Calculated properties

At the GGA-PBE level, the ordered MgS₀.₅Se₀.₅ (112̄0) surface [P3m1] (film thickness 8.3 Å) shows an electron affinity χ of 3.32 eV.

According to GGA-PBEsol, the 3C-silicon carbide (110) surface [F4̄3m] (slab thickness 13.9 Å, H-passivated) has an electron affinity χ of 3.52 eV.

According to GGA-PBE, Sn(Ti) in a sheet of titanium trichloride (with 25% tin) has an electron affinity χ of 5.26 eV.

According to vdW-DF-C09, a 2D sheet of ordered MoSe₀.₅S₁.₅ [Cm] (1-layer slab) has an electron affinity χ of 4.22 eV.

At the GGA-PBE level, a (100)-oriented surface of indium gallium aluminum antimonide (InGa₂Al₃Sb₆) [C2] (film thickness 13.3 Å) shows an electron affinity χ of 3.97 eV.

At the LDA level, the PbGeCSi (112̄0) surface [P3m1] (film thickness 3.8 Å) shows an electron affinity χ of 4.12 eV.

At the GGA-PBEsol level, the InGaPSb (112̄0) surface [P3m1] (film thickness 4.2 Å) shows an electron affinity χ of 3.91 eV.

At the r2SCAN+D4 level, a sheet of In6TeSSe4 [Cm] (1 layer) (remark: doubtful) shows an electron affinity χ of 4.08 eV.

At the HSE06 level, the (100) surface of InGa4As5 [Imm2] (8.3 Å film) shows an electron affinity χ of 3.66 eV.

At the PBE+D3 level, the chalcopyrite-type zinc tin antimonide (110) surface (film thickness 4.4 Å) shows an electron affinity χ of 4.12 eV.

At the PBE+D3(BJ) level, a 2D sheet of MoSeTe [R3m] (4-layer slab) (remark: doubtful: the k-points may have missed a band edge, or a crossing of bands) shows an electron affinity χ of 3.40 eV.

At the PBEsol+U level, the HgZnSSe (112̄0) surface [P3m1] (film thickness 8.0 Å) shows an electron affinity χ of 4.38 eV.

At the LDA level, a 2D sheet of tetragonal lead(II) oxide (4-layer slab) shows an electron affinity χ of 2.92 eV.

According to HSE06, a slab model of the (010) surface of magnesium zinc oxide (MgZn₂O₃) (~15 Å thick ({110} of the parent cubic lattice)) has an electron affinity χ of 3.92 eV.

According to HSE06, a 2D sheet of cadmium iodide (at an in-plane biaxial strain of +1%) has an electron affinity χ of 3.45 eV.

Measurements on the (100) surface of Ga2O3 (C2/m) find an electron affinity of 4 eV (single crystal, (100) face, photoemission spectroscopy). According to GGA-PBE, the beta-gallium oxide (100) surface (film thickness 12.1 Å) has an electron affinity χ of 5.00 eV.

Experiment gives Si3N4 (amorphous) an electron affinity of 2.1 eV. At the r2SCAN+D3(BJ) level, the (0001) surface of β-Si3N4 [P63/m] (7.3 Å film) shows an electron affinity χ of 3.54 eV.

At the GGA-PBE level, a 2D sheet of ordered GeS₀.₅Se₀.₅ [P2₁/m] (1-layer slab) shows an electron affinity χ of 3.32 eV.

At the r2SCAN+D3(BJ) level, a 2D sheet of ordered InTe₀.₅Se₀.₅ [R3m] (2-layer slab) (remark: doubtful) shows an electron affinity χ of 4.13 eV.

According to RPBE, the (010) surface of InGaN2 [Cm] (6.7 Å film) has an electron affinity χ of 4.37 eV.

When HfO2 (phase not stated) is measured, the electron affinity is 2.5 eV. According to HSEsol, the (001) surface of monoclinic HfO2 [P21/c] (5.2 Å film) (remark: doubtful: the cells may differ in a second way, such as a distortion that only some of them made, so their differences needn't come from the stated change) has an electron affinity χ of 2.47 eV.

According to PBE+D3(BJ), a 2D sheet of CdGeI₄ [Pm] (1-layer slab) has an electron affinity χ of 3.91 eV.

At the GGA-PBE level, a 2D sheet of tin cadmium oxide (SnCdO₂) (remark: doubtful) shows an electron affinity χ of 3.51 eV.

According to r²SCAN, a 2D sheet of InGaSeTe [P3m1] (2-layer slab) has an electron affinity χ of 3.73 eV.